Calculated properties

DFT (r2SCAN) predicts that trigonal K₃NaSe₂O₈ (uniaxial [1-100] strain of -1.5%) (remark: doubtful) has a hole mass (harmonic mean over directions) of 3.095 m_e.
Measurements on unstrained Tl3SbS3 (R3m) find a hole mass of 0.88 m_e (heavy holes, 10 K, from exciton line shapes in wavelength-modulated reflection). DFT-PBE gives rhombohedral Tl₃SbS₃ [R3m] (strained +6.75% in shear between [0001] and [1-100]) a hole mass (harmonic mean over directions) of 0.346 m_e.
DFT (LDA) predicts that Zr2HfTiO8 [P1] (+1% biaxial strain in the (100) plane, other dimensions held) has a hole mass (harmonic mean over directions) of 2.626 m_e, an energy relative to the unstrained cell of 2.871 meV/atom and a mean in-plane stress, positive in tension of 4.645 GPa.
DFT-PBEsol gives orthorhombic zinc germanium dinitride a hole mass (harmonic mean over directions) of 0.465 m_e.
DFT (LDA) predicts that tetragonal BiGaO₃ [I4/mcm] has a hole mass (harmonic mean over directions) of 1.546 m_e.
r²SCAN+D3(BJ) gives tetragonal Rb₂SnBrClI₄ [I4mm] (remark: doubtful) a hole mass (harmonic mean over directions) of 0.791 m_e.
DFT-PBE predicts that orthorhombic TiGeO₄ [Pmmm] has a hole mass (harmonic mean over directions) of 1.785 m_e.
DFT-PBE gives orthorhombic barium titanium oxide [C222₁] (+2.4% (001) biaxial strain) a hole mass (harmonic mean over directions) of 1.683 m_e.